Crystal & Symmetry & Case & Method & Volume [Å³ per atom] & observed \\
\hline
InGa4AlP6 & R3 & - & PET-OMat-S+D3(BJ) (machine-learned potential) & 21.0 & - \\
orthorhombic nickel germanide & Pnma & - & MACE-MPA-0 (machine-learned potential) & 13.7 & volume = 13.40 Å³/atom (diffraction) \\
nickel monoboride & P6$_{3}$/mmc & (0001) in-plane biaxial strain of +1% & RPBE & 8.8 & unstrained NiB (Cmcm): volume = 8.02 Å³/atom (diffraction) \\
Ni5Au2 & C2/m & -2% biaxial strain in the (001) plane & EAM (force field) & 12.5 & - \\
AgSb$_{3}$ & Pm$\bar{3}$m & - & GGA-PBE & 25.6 & - \\
CuInPI & I2$_{1}$2$_{1}$2$_{1}$ & (100) in-plane biaxial strain of -3% & GGA-PBEsol & 25.7 & - \\
ZrNbAg$_{2}$ & Amm2 & - & r2SCAN meta-GGA & 18.6 & - \\
Se & P3121 & - & r2SCAN+rVV10 & 26.9 & volume = 27.26 Å³/atom (diffraction) \\
Rb2PtC2 & P-3m1 & - & r2SCAN meta-GGA & 26.3 & volume = 26.08 Å³/atom (diffraction) \\
pre-perovskite lead titanium oxide & - & - & PET-MAD-S 1.6 (machine-learned potential) & 14.7 & volume = 14.65 Å³/atom (293 K, diffraction) \\
Tl3AsS3 & R3m & at 1.5 GPa & GGA-PBE & 26.7 & Tl3AsS3 (R3m) at ambient pressure: volume = 26.41 Å³/atom (diffraction) \\
PtNiGeSi & Pmc21 & - & PET-MAD-S 1.6 (machine-learned potential) & 14.2 & - \\